r2SCAN+rVV10 predicts that Cl3CuO2Y2 (P2_1/m, #11) has a volume of 20 Å³/atom.
PBE spin-spin tensor predicts that the NV⁻ center in 3C-SiC with Sn at a back site under (+2, +0.6, 0)% strain has a zero-field splitting D of 1372 MHz and a rhombic splitting E of 79.2 MHz.
r2SCAN+rVV10 predicts that SrCN2 (I4/mcm) has a formation energy of -1.0 eV/atom. In the lab, SrCN2 (phase not stated) shows a formation enthalpy of -72.5 kcal/mol (298 K).
VASP (PBE) predicts that a 20-µm-thick wurtzite BN drift layer doped at 4×10¹⁵ cm⁻³ has a breakdown voltage of 7480 V, a peak field at breakdown of 4.82 MV/cm and a holes' ionisation threshold of 7.24 eV.
r2SCAN+rVV10 predicts that O3SbTl3 (P-3m1, #164) has a net magnetic moment of 0.0 μB/atom.
HSE06 hybrid DFT gives kyanite-type Al2GeO5 a calculated band gap of 6.0 eV.
Our DFT code (PBEsol) predicts that MoSe2: monolayer MoSe2 with 1 C, 1 O and 1 H added, and 1 Se removed, structure 984b84 has an energy from the start of 0.68 eV.
r2SCAN meta-GGA gives BiCl2LuO2 (P4mm, #99) a density of 7.74 g/cm³, an energy above competing phases of 38 meV/atom and a cohesive energy of 4.81 eV/atom.
r2SCAN meta-GGA gives AcMo2O8Rb (I-4, #82) a net magnetic moment of 0.0 μB/atom.
r2SCAN+rVV10 gives Ca2H4Pd (I4/mmm, #139) a density of 3.71 g/cm³, an energy above competing phases of 15 meV/atom and a cohesive energy of 3.25 eV/atom.
r2SCAN+rVV10 predicts that ZrNiH (Cmcm) has a density of 7.38 g/cm³, an energy above competing phases of 82 meV/atom, a cohesive energy of 4.88 eV/atom and a states at Fermi level of 0.45 per eV per atom.
r2SCAN meta-GGA predicts that the Ba2Pd2Sn (2 0 -1) surface (C2/c, #15) has a work function of 2.7 eV.
VASP (PBEsol) predicts that a crystal of WS2 with niobium doping of 10^20.5 per cm³, thermally annealed at 475 °C following 1100 °C growth at anion share 0.8 under hydrogen at 10^−1.5 bar (remark: hydrogen from H2 or its compound with the anion, whichever gives it the lower chemical potential) has a log10 of the holes per cm³ of 20.50, an acceptor level of 0.110 eV, a log10 of the solubility per cm³ of 20.93 and a supersaturation of -0.327 eV.
r2SCAN meta-GGA predicts that O3RhY (R-3c, #167) has a density of 6.98 g/cm³, an energy above competing phases of 96 meV/atom and a cohesive energy of 5.96 eV/atom.
HSE (33% exact exchange) with charged-cell correction gives a crystal of GaP with zinc doping of 10^19.3 per cm³, thermally annealed at 550 °C following 950 °C growth at anion share 0.5 under hydrogen at 10^−1 bar an acceptor level of 0.0474 eV.
r2SCAN+rVV10 gives LaO(OH) (Pnma) a volume of 13 Å³/atom.
r2SCAN meta-GGA predicts that BaCaSn (Pnma) has a density of 4.30 g/cm³, an energy above competing phases of -58 meV/atom and a cohesive energy of 3.29 eV/atom.
r2SCAN meta-GGA gives the (0001) surface of Pb5Sn2Te8 (P-3m1) a surface energy of 0.1 J/m2.
r2SCAN+U gives FeMnO6Sr2 (P4/mmm, #123) (remark: the magnetic order is undecided) a net magnetic moment of 0.0 μB/atom.
DD-r2SCANH with spin-orbit coupling predicts that AsBiO4 (I4_1/a, #88) has an excess of the least direct gap over the band gap by DD-r2SCANH of 0.15 eV.
DFT (PBEsol) gives lone Zr in HfO2, 2 nm on 1.6 nm of SiO2 an equivalent oxide thickness of 2.05 nm.
r2SCAN meta-GGA gives ZnSc2S4 (Fd-3m) a volume of 21 Å³/atom.
r2SCAN+rVV10 predicts that TlBO3 (Pnma) has a volume of 11 Å³/atom.
r2SCAN meta-GGA gives rutile O2Rh a calculated band gap of 0.0 eV.
DFT (PBE) predicts that Th3Si2 (P4/mbm) has a net magnetic moment of 0.0 μB/atom.
DFT (PBE) gives Y8N7 (Fm-3m) (compare: mixture) a band gap in PBE of 0.00 eV.
VASP (PBEsol) predicts that GaAs doped to 10^16.4 cm⁻³ with carbon and heat-treated at 400 °C following growth at 600 °C in 10^−1 bar of hydrogen with the anion chemical potential a fraction 0.2 of the way from the anion-poor to the anion-rich limit has a log10 of the holes per cm³ of 16.61, a log10 of the solubility per cm³ of 12.30 and a supersaturation of 0.711 eV.
DFT (PBEsol) gives GaIn3As2P2 at −1.2% strain an energy above the binaries of 31.2 meV per atom.
drift-diffusion with HSE06 capture coefficients and PBE+U band edges corrected to HSE06 predicts that Hg in a 1000 nm Ga17In19N36 layer doped at 1 × 10¹⁸ cm⁻³ has an open-circuit voltage of 1.18 V.
r2SCAN+rVV10 gives CoIrNa2S4 (R-3m, #166) a net magnetic moment of 0.0 μB/atom.
HSE06 hybrid DFT predicts that O2PoY2 (I4/mmm, #139) has a calculated band gap of 1.2 eV.
r2SCAN meta-GGA predicts that Al2BaSi2 (I4/mmm, #139) has a volume of 23 Å³/atom. Measurements on Al2BaSi2 (Pnma) find a volume of 23.12 Å³/atom (10 K, diffraction).